[SOGGA] Co₂Pt₃Ni₂ in I4mm, No. 107: average DOS within approximately ±0.2 eV of the Fermi level = 1.183 states/eV per atom, near-E_F spin polarization = -62.32 %, largest single-site spin moment (m_max) = 1.939 μ_B
[GGA-PBEsol] Ti₂CuAl₂ in R3m, No. 160, under uniaxial strain of +1% in the [0001] direction: average DOS within approximately ±0.2 eV of the Fermi level = 0.831 states/eV per atom, energy difference ΔE with respect to the unstrained lattice = 1.039 meV/atom, uniaxial tensile stress (negative in compression) = 2.038 GPa
[r²SCAN] Ru13Sn3 in Pm-3m (remark: doubtful): formation enthalpy = 0.30 eV/atom
[r²SCAN] ordered In₀.₂₅Al₀.₇₅As in I4/mmm, No. 139: average volume per atom = 19.5 A^3/atom
[HSE] ST12 Ge, (100) in-plane biaxial strain of +3%: average volume per atom = 21.8 A^3/atom [measured: unstrained Ge (P43212): volume = 20.45 Å³/atom (diffraction)]
[rVV10] NiSnBi in R-3m, No. 166: average DOS within approximately ±0.2 eV of the Fermi level = 0.412 states/eV per atom, G_VRH = 17.83 GPa, polycrystalline Young's modulus (Hill) = 48.17 GPa, elastic modulus C11 = 99.72 GPa, elastic modulus C12 = 42.91 GPa, elastic modulus C13 = 39.62 GPa
[SCAN] Hf2CSe in P63/mmc, +2.4% biaxial strain in the (0001) plane: theoretical E_gap = 0.00 eV
[LAK] Pt₂Al₃ in P6₃/mmc, No. 194, at p = 9 GPa: average DOS within approximately ±0.2 eV of the Fermi level = 0.369 states/eV per atom
[GGA-PBEsol] Sn₃S₂Se in C2/c, No. 15: bulk modulus B = 58 GPa
[SevenNet-0 (machine-learned potential)] CaMgNi4 in F-43m: formation enthalpy = -0.22 eV/atom
[LAK] Ru₂AgCu₅ in P3m1, No. 156, under uniaxial strain of -3% in the [0001] direction: average volume per atom = 13.5 A^3/atom
[SevenNet-0 (machine-learned potential)] LaLuO₃ in Pnma, No. 62, (100) in-plane biaxial strain of -1.2%: energy difference ΔE with respect to the unstrained lattice = 3.001 meV/atom, half-trace of the in-plane stress tensor (compression negative) = -2.738 GPa
[HSE] PbHfSiO₅ in C2/c, No. 15: formation enthalpy = -2.80 eV/atom
[PET-OMat-S+D3(BJ) (machine-learned potential)] Na2SiSe3 in Cmc21, +1% biaxial strain in the (001) plane, other dimensions held: energy difference ΔE with respect to the unstrained lattice = 1.175 meV/atom, half-trace of the in-plane stress tensor (compression negative) = 0.673 GPa
[GGA-PBEsol] Cr₂GaN in R3m, No. 160, ferromagnetic (11-20) planes stacked antiferromagnetically: volumetric mass density = 7.167 g/cm³, mean NN distance = 2.104 angstrom [measured: Cr2GaN (hexagonal, P63/mmc): density = 6.82 g/cm³ (calculated from lattice parameters)]
[HSE] stannite Cu2HgSiTe4 in I-42m, at 2 GPa: theoretical minimum direct band gap = 0.964 eV
[LDA (VWN)] ordered Nb₀.₇₅Ta₀.₂₅Mo in P4/mmm, No. 123: average DOS within approximately ±0.2 eV of the Fermi level = 0.649 states/eV per atom
[mBEEF] Ti₅CrMn₆ in Immm, No. 71: average DOS within approximately ±0.4 eV of the Fermi level = 0.972 states/eV per atom
[HSE06+D3] ordered Sn₀.₅Ge₀.₅S₀.₅Se₁.₅ in P2₁/m, No. 11, (100) in-plane biaxial strain of +1.5%: theoretical E_gap = 1.07 eV
[HSE] CdZn3Te4 in I-42m: theoretical minimum direct band gap = 1.928 eV
[r2SCAN+D3(BJ)] C₆H₈N₃S₅Re in P-1, No. 2: bulk modulus B = 13 GPa
[AM05] Ag2POF5 in Imm2: effective mass of electrons = 0.56 m_0
[SevenNet-l3i5 (machine-learned potential)] MnNi2 in Immm (remark: not the ground state): formation enthalpy = -0.08 eV/atom
[r2SCAN+SOC] LaPdPtGe₂ in C2, No. 5 (remark: doubtful: it includes the strain energy of another functional's geometry): formation enthalpy = -0.91 eV/atom